Calculated properties

When BiScO3 (bismuth scandate) (space group P3m1) is calculated with DFT (r2SCAN), the computed E_g (direct) is 1.925 eV.
When Ba3SnTi2O9 (space group P4/mmm) (on the lattice of Pb3SnTi2O9) is calculated with optB88-vdW, the computed E_g (direct) is 2.015 eV.
When In2GaAlS5O (space group Cm) (-3.6% uniaxial strain along [010], other dimensions held) is calculated with DFT (PBEsol), the computed E_g (direct) is 0.531 eV.
When GaScO3 (space group P63/mmc) (+2.4% biaxial strain in the (11-20) plane) is calculated with DFT (PBEsol), the computed E_g (direct) is 2.743 eV.
When BiSbO4 (space group Cmmm) (+1.6% biaxial strain in the (001) plane, other dimensions held) is calculated with r2SCAN+SOC, the computed E_g (direct) is 2.145 eV.
We ran DFT (PBEsol) on AlGaTlP3 (space group Imm2) (on the lattice of InGaAlP3) and found that its computed E_g (direct) is 0.940 eV.
When LuZn3PAs2 (space group P-6m2) (+0.5% uniaxial strain along [0001]) is calculated with rev-vdW-DF2, the computed E_g (direct) is 0.545 eV.
We ran DFT (PBE) on CdZnS2 (space group P3m1) (-1% uniaxial strain along [0001]) and found that its computed E_g (direct) is 1.400 eV.
When InSc2YN4 (space group I4/mmm) is calculated with hybrid DFT (HSE06), the computed E_g (direct) is 1.748 eV.
Experiment gives MoWS2Se2 (alloy, P63/mmc) an optical gap of 1.74 eV (nanostructure, UV-Vis absorbance). We ran PBE+rVV10L on MoWS2Se2 (space group Cm) (-0.5% biaxial strain in the (100) plane) and found that its computed E_g (direct) is 1.052 eV.
As measured, BaSnO3 (cubic perovskite, Pm-3m) has a smallest direct gap of 3.1 eV (single crystal, optical transmission). When BaSnO3 (barium stannate) (space group Imma) is calculated with HSE06@PBE, the computed E_g (direct) is 2.545 eV.
Measurements on Mg0.5Zn0.5O (alloy, P63mc) find a band gap of 4.5 eV (film). When ordered Mg0.5Zn0.5O (space group P-4m2) (+1.2% biaxial strain in the (001) plane) is calculated with GW (G₀W₀@PBE), the computed E_g (direct) is 3.567 eV.